| compound | space group | system | method | E_vac − E_CBM [eV] | expt. |
|---|---|---|---|---|---|
| monoclinic HfO2 | P21/c | (001) surface, 7.8 Å film | GGA-PBE | 3.12 | HfO2 (phase not stated): electron affinity = 2.7 eV |
| BiSbSeTe₂ | Cm | (010) face, 4.3 Å film | TPSS | 3.50 | - |
| ordered In₀.₅Ga₀.₅P₀.₅As₀.₅ | Cm | (010) face, 8.3 Å film | PW91 | 3.81 | - |
| ordered SnSe₀.₅S₁.₅ | P3̄m1 | freestanding sheet, 3 layers | vdW-DF-cx | 5.26 | - |
| BeCdHgTe₃ | P3m1 | (112̄0) face, 4.5 Å film | HSE06@PBE | 3.25 | - |
| As₃Ga₂In | Cmc2₁ | (110) face, 4.0 Å film | GGA-PBEsol | 3.58 | - |
| NaCl-type BrNa | - | (110) face, 6.4 Å film | PBE+D4 | 2.35 | BrNa (Fm-3m): electron affinity = 0.4 eV (experimental parameter quoted from the review by Poole et al.) |
| β-N₄Si₃ | - | (0001) face, 7.3 Å film | HSE06@PBE | 3.41 | N4Si3 (amorphous): electron affinity = 2 eV |
| SeSn | - | freestanding sheet | HSE06 hybrid DFT | 3.19 | - |
| γ-O₇Si₂Y₂ | - | (010) face, 16.2 Å film | GGA-PBEsol | 2.30 | - |
| α-quartz SiO2 | P3221 | (0001) surface, 7.3 Å film | HSE06 hybrid DFT | 4.33 | SiO2 (amorphous): electron affinity = 0.9 eV (298 K) |
| Al₂As₂BSb | Imm2 | (100) face, 5.8 Å film | TPSS | 5.05 | - |
| S₃Sb₂ | R3̄m | freestanding sheet, 2 layers | PBE+D3 | 4.94 | - |
| wurtzite AlAs | P6₃mc | (112̄0) face, 8.1 Å film | RPBE | 3.52 | AlAs (zincblende, F-43m): electron affinity = 3.5 eV (298 K) |
| F₆Rb₂Si | Fm3̄m | (110) face, 9.2 Å film | HSE06@PBE | 1.23 | - |
| Pd3P2S8 | P-3m1 | sheet, 1 layer | r2SCAN+D3(BJ) | 4.62 | - |
| LiCoOSe | R3m | (11-20) surface, 9.4 Å film | GGA-PBEsol | 4.59 | - |
| In2PSb | P3m1 | (11-20) surface, 6.7 Å film | GGA-PBE | 4.27 | - |
| Pb5S4Se | Immm | (100) surface, 8.6 Å film | r2SCAN meta-GGA | 3.39 | - |
| GaInAsSb | P3m1 | (11-20) surface, 8.6 Å film | r2SCAN meta-GGA | 3.76 | - |
| S₂W | P6₃/mmc | freestanding sheet, 2 layers | DFT-LDA | 4.16 | S2W (R3m): electron affinity = 3.62 eV (film, 1 layer, inverse photoemission with UPS) |
| BrKO₃ | R3m | (112̄0) face, 12.1 Å film | GGA-PBE | 2.24 | - |
| BiS₃Sb | P2₁/m | freestanding sheet, 2 layers | r2SCAN+D3(BJ)-ATM | 5.05 | - |
| 1T-HfSe₂ | P3̄m1 | freestanding sheet, 2 layers | PBE+D3(BJ) | 5.02 | - |